Simulation summary

FeAl2O4 [Fd-3m]; r2SCAN; bulk modulus: 208 GPa; vs observed: bulk modulus = 210.3 GPa (single crystal, MHz ultrasonics)
Li2Mo2O5(SeO3)2 [Pmn21]; r2SCAN+D4; energy of formation: -1.8 eV/atom
weissbergite (thallium antimony disulfide); LDA; electronic permittivity: 14.2; vs observed: electronic permittivity = 10.732 (300 K, refractive index dispersion)
arsenous iodide [R-3, No. 148]; rev-vdW-DF2 (remark: it relaxed far from the starting structure); energy of formation: -0.2 eV/atom; vs observed: formation enthalpy = -58 kJ/mol (298 K)
rubidium tetrachlorocuprate(II) [Cmce, No. 64]; PBE0; energy of formation: -1.5 eV/atom
chalcopyrite CGSe [I-42d, No. 122]; r2SCAN; energy of formation: -0.6 eV/atom; vs observed: formation enthalpy = -316.6 kJ/mol
HfAg [P4/nmm, No. 129], on the r2SCAN structure; RPA; cohesive energy: 4.63 eV per atom
barium boride [Pm-3m, No. 221]; optB86b-vdW; volume: 11 Å³/atom; vs observed: volume = 11.11 Å³/atom (diffraction)
caesium bismuth bromide perovskite; r2SCANh; energy of formation: -1.4 eV/atom
MgBr2 [P-3m1]; r2SCANh; calculated band gap: 5.9 eV; vs observed: band gap = 8.2 eV
CsYZnSe3 [Cmcm, No. 63]; B3LYP; energy of formation: -1.7 eV/atom
Tb4GaSbS9 [Aea2], on the r2SCAN structure; HISS (remark: 4f levels left out); calculated least direct gap: 3.57 eV; vs observed: band gap = 2.44 eV (orthorhombic)